As measured, GaSb (F-43m) has a band gap of 0.67 eV (298 K). HSE06 gives zinc-blende GaSb (space group F-43m) a computed band gap of 0.9 eV.
HSE06 gives titanium(IV) carbonate (Ti(CO₃)₂) (space group #14) a computed band gap of 3.5 eV.
GW (G0W0@r2SCAN) gives Ga16Mo7O42(SO6) (space group Fmmm) (start: r²SCAN) a computed band gap of 2.2 eV.
HSE06 predicts that CdCu₂SiTe₃S (space group #8) has a computed band gap of 1.3 eV.
HSE06 predicts that SbAsTeSe2 (space group R3m) has a computed band gap of 0.2 eV.
HSE06 predicts that Al₃Sc₂Gd₃O₁₂ (space group #1) has a computed band gap of 6.2 eV.
r2SCAN predicts that Al₁₅Ca₄ (space group #166) has a computed band gap of 0.0 eV.
r2SCANh predicts that BiZn₈O₁₄B₂H₃ (space group #5) has a computed band gap of 2.1 eV.
HSE06 gives Ag₄AlIr₃S₈O₃₂ (space group #12) a computed band gap of 3.7 eV.
r2SCAN0 predicts that TiZr₇Ba₈O₂₄ (space group #99) has a computed band gap of 5.4 eV.
HSE06 predicts that TlIn11(PF6)12 (space group P-3m1) has a computed band gap of 5.7 eV.
HSE06 gives Mg4CdS5 (space group I-4m2) a computed band gap of 3.7 eV.
Measurements on NH4Be2(BO3)F2 (R32) find an optical gap of 8.12 eV (UV absorption edge). HSE06 gives ammonium beryllium borate fluoride (NH₄Be₂(BO₃)F₂) (space group #146) a computed band gap of 8.1 eV.
HSE06 predicts that PdMnF₆ (space group #148) has a computed band gap of 3.0 eV.
r2SCAN gives Hf3Ta3N (space group Fd-3m) a computed band gap of 0.0 eV.
PBEsol predicts that In₈Ag₈Te₇Se₈Cl (space group #5) has a computed band gap of 0.0 eV.
r2SCAN+rVV10 gives NaGe3SbTe5 (space group R3m) a computed band gap of 0.9 eV.
evGW0 gives AlGaSb₂ (space group #115) a computed band gap of 1.3 eV.
HSE06 gives alpha-Ga₄GeO₈ a computed band gap of 4.2 eV.
Experiment gives InNi2La2 (tetragonal Mo2FeB2 type, P4/mbm) a band gap of 0 eV (metallic, no gap). r2SCAN+rVV10 predicts that InNi₂La₂ (space group #55) has a computed band gap of 0.0 eV.
In experiments on Ag2GeO3 (phase not stated), the band gap is 1.8 eV. an optimally tuned hybrid with spin-orbit coupling predicts that Ag2GeO3 (space group P212121) has a computed band gap of 2.3 eV.
r2SCAN+rVV10 gives MgRb₄Cl₆ (space group #167) a computed band gap of 5.4 eV.
Measurements on RuGe (P213) find a band gap of 0.15 eV (B20 cubic, ceramic, electrical resistivity). HSE06 gives B20 RuGe (space group #198) a computed band gap of 0.6 eV.
HSE06 predicts that Zn₃Rb₂F₈ (space group #166) has a computed band gap of 6.5 eV.
r2SCAN+rVV10 predicts that Sc3Si6N11 (space group P4bm) has a computed band gap of 2.7 eV.
HSE06+D3 predicts that Sn8Ge(SCN)7NSF8 (space group Cm) has a computed band gap of 2.6 eV.
HSE06 predicts that P₄O₃S₆ (space group #11) has a computed band gap of 4.1 eV.
When CuSCN (R3m) is measured, the optical gap is 3.6 eV (β, p-type, absorption edge at 345 nm, diffuse reflectance). HSE06 gives 3R beta-copper thiocyanate (space group #160) a computed band gap of 3.4 eV.
HSE06 predicts that V₂₄CaSr₁₁O₇₂ (space group #6) has a computed band gap of 4.3 eV.
HSE06 predicts that LiAl5O8 (space group P4332) has a computed band gap of 7.5 eV.
HSE06 gives HgCu₂GeSe₂S₂ (space group #5) a computed band gap of 0.8 eV.
r2SCAN+U gives FeBaTeO₆ (space group #149) a computed band gap of 0.4 eV.